Calculations on wurtzite Al0.67Sc0.33N alloyed with Ga at 16.7% of the cation sites ((0001) film, equibiaxial strain -1%, one SQS realization, cell contents Al24Sc16Ga8N48) with r2SCAN meta-GGA (remark: the same calculation in HSE06 missed its lab check) yield a calculated bandgap (counting any defect levels) of 3.92 eV. With DD-PBE0 on r²SCAN+rVV10 geometries, we obtain for MgO [Fm-3m] a calculated bandgap of 8.11 eV. Measurements on it find a band gap of 7.8 eV. Calculations on t-Hf0.5Zr0.5O2:Ca (P42/nmc) with 3.12% Ca on the cation sublattice and 1.56% charge-compensating V_O on the O sublattice (epitaxially strained to the (001) plane of the polar phase at 0% biaxial strain, in its own lowest-energy orientation, single Zr16Hf15CaO63 SQS) with HSE06 on r²SCAN+rVV10 geometries (remark: not checked against measurements) yield a calculated bandgap (counting any defect levels) of 5.58 eV. With HSE06 on r²SCAN+rVV10 geometries, we obtain for layered hexagonal phase of AlN containing magnesium at 16.7% and tantalum at 8.33% of the cation sites, constrained to stay flat (lattice-matched in plane to wurtzite (0001), biaxially strained by -3%, one SQS supercell (Al36Mg8Ta4N48)) (remark: this method missed its lab check) a calculated bandgap (counting any defect levels) of 1.60 eV. With HSE06 on r²SCAN+rVV10 geometries, we obtain for tetragonal (P42/nmc) ZrO2 with Ta on 12.5% of the cation sites and compensating vacancies on 3.12% of the cation sites (stress-free, one quasi-random Zr27Ta4O64 cell) (remark: not checked against measurements) a calculated bandgap (counting any defect levels) of 5.17 eV. With HSE06 on r²SCAN+rVV10 geometries, we obtain for monoclinic (P21/c) HfO2 with Gd on 12.5% of the cation sites, Ce on 6.25% of the cation sites and compensating vacancies on 3.12% of the O sites (stress-free, one quasi-random Hf26Gd4Ce2O62 cell) (remark: not checked against measurements; 4f levels left out) a calculated bandgap (counting any defect levels) of 3.71 eV. With HSE06 on r²SCAN+rVV10 geometries, we obtain for antipolar Pbca-HfO2 with 6.25% of the host cations replaced by aluminum and 1.56% of the oxygen sites left vacant to compensate (epitaxially strained to the (001) plane of the polar phase at +1% biaxial strain, in its own lowest-energy orientation, single Hf30Al2O63 SQS) (remark: not checked against measurements) a calculated bandgap (counting any defect levels) of 5.36 eV. With r2SCAN meta-GGA, we obtain for layered hexagonal (held flat) GaN with Gd on 25% of the cation sites (stress-free, one quasi-random Ga36Gd12N48 cell) (remark: the same calculation in HSE06 missed its lab check; 4f levels left out) a calculated bandgap (counting any defect levels) of 1.39 eV. Calculations on Al/F co-doped HfO2 (antipolar o-phase, Pbca, 6.25% Al on cation sites, 3.12% F on anion sites) (zero pressure, one Hf30Al2O62F2 SQS) with r2SCAN meta-GGA (remark: not checked against measurements) yield a calculated bandgap (counting any defect levels) of 4.71 eV. Calculations on wurtzite AlN with Mg on 4.17% of the cation sites and Sn on 4.17% of the cation sites (stress-free, one quasi-random Al44Mg2Sn2N48 cell) with r²SCAN+rVV10 (remark: the same calculation in HSE06 missed its lab check) yield a calculated bandgap (counting any defect levels) of 3.88 eV. Calculations on monoclinic (P21/c) Hf0.5Zr0.5O2 with La on 12.5% and Ce on 6.25% of cation sites and compensating vacancies on 3.12% of O sites (zero pressure, one Hf13Zr13La4Ce2O62 SQS) with r²SCAN+rVV10 (remark: not checked against measurements) yield a calculated bandgap (counting any defect levels) of 2.25 eV. Calculations on rock salt-type AlN:Mg,Zr (4.17% Mg, 4.17% Zr, relative to all cations) (zero pressure, one Al44Mg2Zr2N48 SQS) with HSE06 on r²SCAN+rVV10 geometries (remark: this method missed its lab check) yield a calculated bandgap (counting any defect levels) of 3.88 eV.